Simulation summary

| Formula | Symmetry | System | Theory | Remark | Result | experimental value |
|---|---|---|---|---|---|---|
| Mn$_{6}$PbGe | P4/mmm, no. 123 | - | MS2 | not the ground state | electronic DOS in a window of about ±0.2 eV centered on the Fermi energy 0.614 states/eV per atom; spin polarisation of the electronic states near the Fermi level -60.89 %; largest atomic spin magnetic moment 2.904 Bohr magnetons | - |
| TaVWC$_{3}$ | Imm2, no. 44 | - | MACE-MPA-0 (machine-learned potential) | - | formation energy per atom -0.3 eV/atom | - |
| InGa3P4 | Amm2 | - | GGA-PBEsol | - | theoretical smallest direct gap 1.028 eV | - |
| B2 ZrZn | - | - | GGA-PBEsol | without LO-TO splitting | highest optical phonon frequency at Γ 181 1/cm | - |
| ordered In$_{0.5}$Ga$_{0.5}$N | P3m1, no. 156 | - | GGA-PBEsol | - | bulk elastic modulus 153 GPa | - |
| TaWCo$_{6}$ | P4/mmm, no. 123 | - | GGA-PBEsol | - | theoretical band gap 0.0 eV | - |
| ordered MoSe$_{1.5}$Te$_{0.5}$ | P3m1, no. 156 | -0.5% strain applied along the [11$\bar{2}$0] axis | PBE+D3(BJ) | - | volume 21 Å^3/atom | - |
| Al$_{4}$Ga$_{3}$As$_{7}$ | R3m, no. 160 | - | MACE-MPA-0 (machine-learned potential) | - | bulk elastic modulus 76 GPa | - |
| SnPbSSe | - | nanosheet | r²SCAN | - | theoretical smallest direct gap 1.144 eV | - |
| Mg2STe | P3m1 | - | HSE | - | theoretical smallest direct gap 2.322 eV | - |
| chromium monosilicide | P2$_{1}$3, no. 198 | +1% strain applied along the [111] axis | CHGNet 0.3.0 (machine-learned potential) | - | strain energy 0.260 meV/atom; uniaxial stress σ (positive in tension) 0.751 GPa | - |
| titania | C2/c, no. 15 | - | GFN1-xTB (tight binding) | doubtful: it relaxed to a cell whose proportions differ from the given one's by over 8% | theoretical smallest direct gap 3.046 eV | TiO2 (anatase, I41/amd): smallest direct gap 3.5 eV |
| alpha-PbO2-type SnO2 | Pbcn | - | GGA-PBE | - | theoretical smallest direct gap 1.315 eV | SnO2 (Pbcn): band gap 3.74 eV (film, optical transmission) |
| PtCoSi$_{2}$ | Pmc2$_{1}$, no. 26 | -2.4% strain applied along the [100] axis | GGA-PBE | - | volume 13 Å^3/atom | - |
| ZrW$_{2}$Mo | P2/m, no. 10 | - | SCAN | - | electronic DOS in a window of about ±0.2 eV centered on the Fermi energy 0.772 states/eV per atom; Fermi velocity averaged over the Fermi surface 4.953 10⁵ m/s | - |
| ordered SnS$_{0.5}$Se$_{0.5}$ | R$\bar{3}$m, no. 166 | at a pressure of 0.5 GPa | GGA-PBEsol | - | theoretical band gap 0.0 eV | - |
| Y$_{2}$Mo$_{2}$O$_{7}$ pyrochlore | - | - | GGA-PBEsol | - | total magnetic moment per atom 0.4 μB per atom | - |
| CdZnGa$_{4}$O$_{8}$ | F$\bar{4}$3m, no. 216 | ε$_{biax}$ = -3.6% in the (110) plane | HSE06@PBE | - | theoretical band gap 3.6 eV | - |
| LiMoS$_{2}$ | R$\bar{3}$m, no. 166 | - | r²SCAN | - | mass per unit volume 4.500 g/cm^3; ⟨d$_{NN}$⟩ 2.486 Å; lattice parameter a 3.318 Å; cell parameter along the c axis 19.39 Å; average of the 6 shortest interatomic distances from the S site 2.507 Å | - |
| hafnium silicon telluride | P4/nmm, no. 129 | - | PBE+D3(BJ) | - | min. optical phonon freq. at Γ (imag. as negative) 70.60 1/cm | - |
| zinc-blende molybdenum mononitride | - | - | GGA-PBEsol | - | theoretical band gap 0.0 eV | MoN (P63mc): band gap 0 eV (a metal, no gap) |
| PtCoSi | P63/mmc | - | SevenNet-l3i5 (machine-learned potential) | - | bulk elastic modulus 273 GPa | - |
| NaScSi2O6 | C2/c | - | GGA-PBEsol | - | lattice parameter a 9.893 Å; b lattice parameter 9.054 Å; cell parameter along the c axis 5.383 Å; mass per unit volume 3.177 g/cm^3; ⟨d$_{NN}$⟩ 1.752 Å; lattice angle β of the conventional cell 107.3 degrees | a = 9.844, b = 9.044, c = 5.354 Å (X-ray diffraction, on the paper's own axes) |
| zinc-blende gallium(III) phosphide | F$\bar{4}$3m, no. 216 | [110]–[001] shear strain: +3% | GGA-PBEsol | doubtful | conduction-band effective mass 0.33 mₑ | unstrained GaP (zincblende, F-43m): electron mass 0.35 m_e (X minimum) |